{"compound": "CFN", "space_group": "Pmmn", "method": "GW (G0W0@r2SCAN)", "calculated E_g [eV]": 10.34}
{"compound": "rhombohedral graphite (C)", "space_group": "R-3m", "system": "-1% uniaxial strain along [0001]", "method": "SCC-DFTB+LJ (tight binding)", "remark": "doubtful: so small a gap may close between the k-points", "calculated E_g [eV]": 0.03, "experiment": "unstrained C (diamond II, Fd-3m): band gap 5.47 eV"}
{"compound": "trigonal Zr3TiS4Se4", "space_group": "P3m1", "method": "rVV10", "calculated E_g [eV]": 0.00}
{"compound": "orthorhombic GaLaCaSi", "space_group": "Amm2", "method": "HSE", "calculated E_g [eV]": 0.00}
{"compound": "tetragonal Mn4V2GeSi", "space_group": "P4/mmm", "method": "HSE", "calculated E_g [eV]": 0.00}
{"compound": "orthorhombic Mn2La2O5", "space_group": "Pbam", "method": "HSE", "calculated E_g [eV]": 0.00}
{"compound": "1T-palladium ditelluride", "system": "+1.5% biaxial strain in the (10-10) plane", "method": "HSE", "calculated E_g [eV]": 0.00, "experiment": "unstrained PdTe2 (C6, P-3m1): band gap 0 eV (a metal, no gap)"}
{"compound": "C14H10N4O4", "space_group": "P-1", "system": "at 0.5 GPa", "method": "HSE06+D3", "calculated E_g [eV]": 4.24}
{"compound": "Ca2PdCuP2", "space_group": "P-6m2", "system": "+1% biaxial strain in the (0001) plane", "method": "OFR2", "calculated E_g [eV]": 0.00}
{"compound": "Ba2UMnS6", "space_group": "Fm-3m", "system": "+0.5% uniaxial strain along [110]", "method": "HISS", "calculated E_g [eV]": 1.21}
{"compound": "trigonal CrRbTe2O8", "space_group": "P-3", "method": "PBEsol+DMFT", "calculated E_g [eV]": 2.31}
{"compound": "monoclinic AlIn3Sb4", "space_group": "Cm", "method": "r²SCAN", "calculated E_g [eV]": 0.46}
{"compound": "monoclinic AgBaN", "space_group": "C2/c", "system": "+2.4% uniaxial strain along [010], other dimensions held", "method": "HSE", "calculated E_g [eV]": 1.26}
{"compound": "tetragonal Al2Co2Ir2CuHf", "space_group": "P-4m2", "system": "+3% biaxial strain in the (001) plane", "method": "vdW-DF3-opt2", "calculated E_g [eV]": 0.00}
{"compound": "tetragonal In2CuAgS4", "space_group": "I-42m", "method": "HSE", "calculated E_g [eV]": 1.22}
{"compound": "tetragonal NbHfSr2Se6", "space_group": "P4/mmm", "method": "r²SCAN", "calculated E_g [eV]": 0.00}
{"compound": "tetragonal AlGeTaO6", "space_group": "P4_2nm", "system": "+1% uniaxial strain along [001]", "method": "GGA-PBEsol", "calculated E_g [eV]": 1.89}
{"compound": "tetragonal NpSi3", "space_group": "P4/mmm", "method": "HSE", "calculated E_g [eV]": 0.00}
{"compound": "Sc4ZrAg", "space_group": "P4/mmm", "system": "+2.4% biaxial strain in the (001) plane", "method": "optB88-vdW", "calculated E_g [eV]": 0.00}
{"compound": "cubic Al12NbTi3", "space_group": "Im-3m", "method": "LAK", "calculated E_g [eV]": 0.00}
{"compound": "orthorhombic Si2H6O2S", "space_group": "Cmcm", "method": "HSE06+D3", "calculated E_g [eV]": 4.67}
{"compound": "orthorhombic Al2InSc3N6", "space_group": "Amm2", "system": "+1.2% uniaxial strain along [010]", "method": "HSE", "calculated E_g [eV]": 1.81}
{"compound": "tetragonal Au6PdMg", "space_group": "I4/mmm", "system": "-2.4% biaxial strain in the (001) plane, other dimensions held", "method": "LDA", "calculated E_g [eV]": 0.00}
{"compound": "B1 yttrium(III) nitride", "system": "+2% uniaxial strain along [001]", "method": "LDA", "calculated E_g [eV]": 0.00, "experiment": "unstrained YN (Fm-3m): band gap 1.5 eV"}
{"compound": "tetragonal Co4EuAs3", "space_group": "P4/mmm", "system": "on the lattice of EuCo4P3", "method": "r²SCAN", "calculated E_g [eV]": 0.00}
{"compound": "trigonal GaZn2Y3", "space_group": "P-3m1", "method": "r2SCAN+SOC", "calculated E_g [eV]": 0.00}
{"compound": "Mn3Ga", "space_group": "P63/mmc", "method": "LDA", "calculated E_g [eV]": 0.00, "experiment": "Mn3Ga (tetragonal DO22, I4/mmm): band gap 0 eV (a metal, no gap)"}
{"compound": "MgNiSn2O6", "space_group": "R3", "system": "no spin", "method": "HSE", "calculated E_g [eV]": 0.00}
{"compound": "tetragonal SnHgCu2S4", "space_group": "I-42m", "system": "at 2 GPa", "method": "GGA-PBEsol", "calculated E_g [eV]": 0.00, "experiment": "SnHgCu2S4 (I-42m) at ambient pressure: band gap 0.9 eV (powder, diffuse reflectance)"}
{"compound": "monoclinic ScGaY4N6", "space_group": "C2/m", "method": "HSE", "calculated E_g [eV]": 1.56}
{"compound": "cubic zinc monoxide", "space_group": "F-43m", "system": "+2.25% shear strain between [110] and [001]", "method": "HSE", "calculated E_g [eV]": 2.36, "experiment": "unstrained ZnO (zinc blende, F-43m): band gap 3.27 eV"}
{"compound": "PdZrF6", "space_group": "R-3", "system": "at 1.5 GPa", "method": "r²SCAN", "calculated E_g [eV]": 0.00}